PW91 gives NaCl-type ZnSe a calculated bandgap of 0.0 eV. As measured, ZnSe (cubic (Td)) has a band gap of 2.82 eV (single crystal, direct).
DFT (LDA) predicts that Li8Te3S (Pm-3m) (remark: doubtful: it includes the strain energy of another functional's geometry) has an alloy formation enthalpy from the Fm-3m parent compounds Li2S and Li2Te of 27.41 meV atom⁻¹.
DFT-r2SCAN predicts that zinc-blende SnGe (+0.8% biaxial strain parallel to (001)) has a density of states N(E) averaged over approximately E_F ± 0.2 eV of 0.016 states/eV per atom, a strain energy of 0.903 meV atom⁻¹ and an avg. in-plane stress (+ = tension) of 0.716 GPa.
PET-OMat-S (machine-learned potential) predicts that TiCoIr2 (P4mm) has an atomic volume of 14 Å^3/atom.
DFT-PBEsol predicts that Ta2RuAg (I4/mmm) has a ρλ figure of merit for c-axis transport of 8.376 10⁻¹⁶ Ω m².
PET-OMAD-S (machine-learned potential) predicts that rock-salt CaO (Fm-3m) has a G_H of 76.15 GPa, a Young's modulus (Voigt–Reuss–Hill average) of 185.6 GPa, a c11 of 217.8 GPa, a c12 of 55.89 GPa, a c44 of 73.12 GPa and a Poisson's ratio from the Hill-averaged bulk and shear moduli of 0.218. In the lab, it shows a shear modulus of 81 GPa (rock salt, 298 K, Hill average of single-crystal constants, ultrasonic pulse), a Young's modulus of 181 GPa (polycrystal, 273 K), a C11 of 224 GPa (lime, single crystal, 298 K), a C12 of 62.4 GPa (298 K, quoted from Dragoo and Spain), a C44 of 80.6 GPa (cubic) and a Poisson's ratio of 0.21 (isotropic average of measured elastic constants).
DFT-PBEsol gives Cd4TeS3 (Cm) a longitudinal wave speed c_L in a polycrystal of 3.797 km s⁻¹, a polycrystalline shear wave velocity of 1.738 km s⁻¹ and a θ_D^el of 194.5 K.
DFT (LDA) predicts that ScCu2Si2 (I4/mmm) has an atomic volume of 14 Å^3/atom.